Crystal, Symmetry, System, Method, Remark, Result, expt.
Ba2LaNbO6, C2/m, -3.6% equibiaxial strain in (001), DFT (PBE), -, volume 16.0 Å³/atom, "unstrained Ba2LaNbO6 (C2/m): volume = 15.61 Å³/atom (300 K, diffraction)"
WMoS3Te, P3m1, +3% equibiaxial strain in (0001), PBE+D3(BJ), -, strain normal to the (0001) plane -1.044 %, -
IrO2, P42/mnm, -, vdW-DF-C09, without LO-TO splitting, top optical phonon 765 cm-1, "highest zone-centre phonon = 752 cm⁻¹ (rutile, A1g, highest of Raman-active modes only, Raman scattering)"
Au, Fm-3m, -, r2SCAN meta-GGA, -, volume 17.6 Å³/atom, volume = 16.96 Å³/atom (diffraction)